Au2S3 (Fdd2) | GGA-PBEsol | density: 8.084 g cm⁻³ | average nearest-neighbor distance ⟨dNN⟩: 2.346 Å | unit cell dimension a: 11.44 Å | b lattice parameter: 14.12 Å | length of lattice vector c: 4.984 Å | average first-shell bond length around the S site: 2.368 Å; vs experiment: Au2S3 (amorphous): density = 8.75 g/cm³
MnCo2Ge (Fm-3m) | GGA-PBEsol | density: 9.024 g cm⁻³ | average nearest-neighbor distance ⟨dNN⟩: 2.448 Å | unit cell dimension a: 5.653 Å | average distance from the Mn site to its 8 nearest neighbors: 2.448 Å; vs experiment: a = 5.749 Å
In6Te7 (P21/m) | GGA-PBEsol | density: 6.706 g cm⁻³ | average nearest-neighbor distance ⟨dNN⟩: 2.932 Å | unit cell dimension a: 9.889 Å | b lattice parameter: 4.359 Å | length of lattice vector c: 18.44 Å | β (conventional cell): 99.60 deg
B1 zirconium carbide | GGA-PBEsol | density: 6.725 g cm⁻³ | average nearest-neighbor distance ⟨dNN⟩: 2.336 Å | unit cell dimension a: 4.672 Å | average distance from the Zr site to its 6 nearest neighbors: 2.336 Å; vs experiment: density = 6730 kg/m³, a = 4.696 Å (cubic, 298 K)
NiPO4 (P3121) | GGA-PBE | density: 3.087 g cm⁻³ | average nearest-neighbor distance ⟨dNN⟩: 1.601 Å | unit cell dimension a: 5.021 Å | length of lattice vector c: 11.36 Å | average distance from the Ni site to its 4 nearest neighbors: 1.864 Å
Zn3S2Se (Cc) | LDA | density: 4.785 g cm⁻³ | average nearest-neighbor distance ⟨dNN⟩: 2.314 Å | unit cell dimension a: 6.607 Å | b lattice parameter: 11.45 Å | length of lattice vector c: 6.604 Å | β (conventional cell): 109.4 deg
SnMgO2 (P4mm) | r2SCAN+rVV10 | density: 4.189 g cm⁻³ | average nearest-neighbor distance ⟨dNN⟩: 2.036 Å | unit cell dimension a: 3.812 Å | length of lattice vector c: 4.775 Å | average distance from the Mg site to its 4 nearest neighbors: 1.987 Å
CuInClBr (Amm2) | rev-vdW-DF2 (remark: doubtful) | density: 4.876 g cm⁻³ | length of lattice vector c: 14.75 Å